Ca2Ir4ZnSn3 (space group P-4m2); PET-OMAD-S (machine-learned potential); cell volume per atom 20.1 Å³ per atom
hexagonal BaPb (space group P6₃/mmc, #194); vdW-DF-C09; cell volume per atom 43.2 Å³ per atom
orthorhombic MnGeSb₂O₈ (space group Cmmm, #65); r2SCAN+rVV10 (remark: not the ground state); cell volume per atom 11.0 Å³ per atom
tetragonal TaMnGa (space group I4mm, #107); r²SCAN (remark: doubtful); cell volume per atom 15.0 Å³ per atom
rhombohedral AgAu₃Al₄O₈ (space group R3̄m, #166); HSE06; cell volume per atom 11.1 Å³ per atom
orthorhombic Fe₂Mn₅ (space group Immm, #71); PBEsol (remark: doubtful); cell volume per atom 10.3 Å³ per atom
TaVCo (space group P4/nbm); PBEsol; cell volume per atom 13.7 Å³ per atom
tetragonal HfTiIr₄Zn₂ (space group I4̄m2, #119); PBEsol; cell volume per atom 14.6 Å³ per atom
orthorhombic K₃TaSe₃Te (space group Cmc2₁, #36); HSE06; cell volume per atom 35.3 Å³ per atom
HfTa3Nb3C7 (space group R3m); PBEsol; cell volume per atom 11.1 Å³ per atom
tetragonal CaLaNi₄Ge₄ (space group P4/mmm, #123); HSE06; cell volume per atom 16.9 Å³ per atom
PtSn4 (space group P3121); PBEsol; cell volume per atom 23.7 Å³ per atom; vs experimental value: PtSn4 (Ccce): volume 23.39 Å³/atom (diffraction)
C16F8I2 (space group P21/c), at 2 GPa; r2SCAN+D3(BJ); cell volume per atom 13.3 Å³ per atom; vs experimental value: C16F8I2 (P21/c) at ambient pressure: volume 15.33 Å³/atom (123 K, diffraction)
rhombohedral Ru₃PtAl₄ (space group R3̄m, #166), (0001) biaxial strain, ε = +1.5%; PBEsol; cell volume per atom 13.6 Å³ per atom
GaAl4BP6 (space group P3m1); r²SCAN; cell volume per atom 19.0 Å³ per atom
HfZrB (space group P2/m), +0.8% biaxial strain in the (001) plane; PBEsol; cell volume per atom 16.3 Å³ per atom
tetragonal RuCuAl₄ (space group P4/mmm, #123), (001) biaxial strain, ε = +1.5%; r²SCAN; cell volume per atom 16.5 Å³ per atom
cubic lithium metatantalate (space group Fd3̄m, #227); r²SCAN; cell volume per atom 13.8 Å³ per atom; vs experimental value: LiTaO3 (R3c): volume 10.56 Å³/atom (diffraction)
tetragonal Ru₅Pt₄ (space group I4/mmm, #139); r2SCAN+SOC; cell volume per atom 14.3 Å³ per atom
AlB4NP4 (space group R3m); r²SCAN; cell volume per atom 12.0 Å³ per atom
cubic NbCu₇ (space group Fm3̄m, #225); PBEsol; cell volume per atom 12.4 Å³ per atom
orthorhombic Hf₃NbO₈ (space group Cmmm, #65); PET-MAD-S 1.6 (machine-learned potential); cell volume per atom 10.6 Å³ per atom
monoclinic SnMoSe₄ (space group Cm, #8), pressurized to 8 GPa; rev-vdW-DF2; cell volume per atom 20.5 Å³ per atom
orthorhombic CdHgZn₃Se₅ (space group Imm2, #44), (001) biaxial strain, ε = +2%; MACE-MPA-0+D3(BJ) (machine-learned potential); cell volume per atom 25.5 Å³ per atom
orthorhombic SrLaZn₂Si₂ (space group Pmma, #51); SevenNet-l3i5 (machine-learned potential); cell volume per atom 23.2 Å³ per atom
orthorhombic Au₂Cu₃NiGa₂ (space group Amm2, #38); MACE-MPA-0 (machine-learned potential); cell volume per atom 14.3 Å³ per atom
tetragonal Ti₄O₅ (space group I4/m, #87), +2% strain applied along the [001] axis; HSE12s; cell volume per atom 9.9 Å³ per atom
rhombohedral TiSeHBr (space group R3m, #160); rev-vdW-DF2; cell volume per atom 16.7 Å³ per atom
orthorhombic PbNb₆S₁₆ (space group Amm2, #38); PBEsol; cell volume per atom 22.0 Å³ per atom
Si2H2Cl4 (space group P21/c); r2SCAN+D3(BJ); cell volume per atom 23.0 Å³ per atom
orthorhombic La₂Pt₃Ag₃ (space group Amm2, #38), (001) biaxial strain, ε = +3.6%; PET-OMat-S (machine-learned potential); cell volume per atom 21.8 Å³ per atom
rhombohedral Ti₃Ni₄ (space group R3̄, #148); PBEsol; cell volume per atom 12.6 Å³ per atom; vs experimental value: volume 13.03 Å³/atom (293 K, diffraction)